## GdSc22CrTe12Se24 (Pmm2), (010) surface
r2SCAN+rVV10 results
surface energy per unit area: 0.5 J m-2

## AgYO2 (#166)
HSE06 with spin-orbit coupling where it matters, over all directions results
conduction-band effective mass: 0.64 m0

## MnTi6C3O6 (P-31m), (0001) surface
r²SCAN results
WF: 3.4 eV

## GaCoBaGe2 (#107), (110) facet
r²SCAN results
surface energy per unit area: 0.8 J m-2

## K3NbTeS3 (Pm)
HSE results
calculated band-gap energy: 2.5 eV

## MgLiBN2 (#119)
HSE results
calculated band-gap energy: 3.8 eV

## Ta2LuC3 (#71), (130) facet
r²SCAN results
WF: 3.4 eV

## ordered NiSb0.5As0.5 (#59)
r²SCAN results
mass density: 8.36 g/cm3
E_compound − E_competing phases: 16 meV/atom
cohesive energy of the solid: 3.94 eV atom⁻¹
electronic DOS g(E_F): 0.45 per eV per atom

## NiCo5Sc2B (#107)
r²SCAN results
energy gain of the FM state over the most stable alternative spin configuration: 25 meV per magnetic atom

## Lu3TbBr6 (#12)
r2SCAN+rVV10 results
remark: 4f levels left out
calculated band-gap energy: 0.8 eV

## FeYSi (#62)
r²SCAN results
V/N: 18 Å3/atom

## NbTl2Se2 (#160), scheme: MBD-FI, parts: layers
HSE06+MBD-FI (on r2SCAN+rVV10's structures) results
HSE06+MBD-FI exfoliation energy: 23.8 meV/Å²

## ordered Ge0.5Si0.5 (#164), (01-11) facet
r²SCAN results
surface energy per unit area: 1.2 J m-2

## Li3Hf9Ni3Pd5PtAl3Sn6 (Cm)
r²SCAN results
mass density: 10.09 g/cm3

## Cu3Co8V5Ti3Si8 (#25), (111) facet, no spin
r²SCAN results
remark: may be polar
surface energy per unit area: 2.4 J m-2

## IrRu15Si16 (#225)
r²SCAN results
bulk modulus K: 281 GPa

## VSn2InHg4Rb8Te16 (#111)
r2SCAN+rVV10 results
magnetization M: 0.0 μB/atom

## MgGeAs2 (I-42d)
r²SCAN results
magnetization M: 0.0 μB/atom

## Sr4GeSi3O8(OH)8 (C2)
HSE06 with spin-orbit coupling where it matters, over all directions results
conduction-band effective mass: 0.49 m0

## Mg7CdWO32S7 (#8)
r2SCAN0 results
calculated band-gap energy: 7.9 eV

## Zr4Si5Se3 (P4mm)
r²SCAN results
magnetization M: 0.0 μB/atom

## Zn3Ba2Cs2P4 (#164), (0001) facet
r²SCAN results
remark: may be polar
surface energy per unit area: 0.7 J m-2

## rhombohedral AlNdO3, ion: H, by: interstitial, directions: 3
a learned potential (on structures that it relaxed and DFT didn't) results
3D migration barrier of interstitial H (machine-learning potential): 0.29 eV

## Ga3Te2Se (#63)
HSE results
calculated E_g^dir: 1.55 eV
calculated E_g^SOC: 1.32 eV
lab value: Ga3Te2Se (alloy, C2/m): band gap = 1.78 eV (nanostructure, room-temperature photoluminescence)

## MoGe2 (#12)
LDA results
bulk modulus K: 157 GPa

## Ca3ZnO (Pm-3m)
r²SCAN results
V/N: 22 Å3/atom

## AlZrPt2 (#194)
r²SCAN results
calculated band-gap energy: 0.0 eV

## KSc6Hf2N9 (P-3m1)
r²SCAN results
mass density: 6.00 g/cm3
E_compound − E_competing phases: 1 meV/atom
cohesive energy of the solid: 6.49 eV atom⁻¹

## Ga2PbS4 (#70)
r2SCAN+rVV10 results
calculated band-gap energy: 2.7 eV
lab value: band gap = 2.67 eV (orthorhombic)

## Nb4Ag3S8 (#186)
r²SCAN results
mass density: 5.47 g/cm3
E_compound − E_competing phases: 6 meV/atom
cohesive energy of the solid: 4.86 eV atom⁻¹
electronic DOS g(E_F): 0.26 per eV per atom

## RuTeS (#198)
HSE results
calculated band-gap energy: 1.4 eV

## ScTi8N11 (C2/m)
r²SCAN results
V/N: 11 Å3/atom